First-principles data

Compound, Symmetry, Functional, Remark, Result, lab value
BeZn3At8, C2, r2SCAN+D3(BJ), -, m_e* 0.46 m_e, -
KNaMgSiS4, I222, PBEsol, -, volume per atom 21.4 Å3/atom, -
IrAl, P3m1, RPA@r2SCAN, -, formation energy per atom -0.42 eV/atom, "IrAl (Pm-3m): formation enthalpy = -185 kJ/mol, or -0.961 eV per atom (give or take 0.018, by direct synthesis calorimetry)"
YSc3Al4Pb4, Cm, r2SCAN+rVV10, -, theoretical VBM–CBM gap 0.00 eV, -
Mg4S2SeTe, I-42m, MACE-MPA-0 (machine-learned potential), -, formation energy per atom -1.22 eV/atom, -
LaScIr, P4/nmm, HSE06, -, volume per atom 24.0 Å3/atom, -
Zn2TiSnO6, R3, SevenNet-l3i5+D3(BJ) (machine-learned potential), -, formation energy per atom -1.99 eV/atom, -
Ta4NbN5, P-6m2, HSE06, -, formation energy per atom -1.29 eV/atom, -
BaZrN2, I-42d, r2SCAN+rVV10, doubtful, m_e* 0.87 m_e, -
WTeCl4, P-1, rev-vdW-DF2, -, formation energy per atom -0.86 eV/atom, -
Zr5Hg, P4/mmm, r2SCAN, -, cell length a 3.196 Å; unit cell dimension c 13.33 Å; D_calc 8.010 g/cm³; nearest-neighbor distance averaged over all atoms 3.154 Å, -
cubic double perovskite Sr2AlNbO6, -, DSH, -, theoretical VBM–CBM gap 5.67 eV, -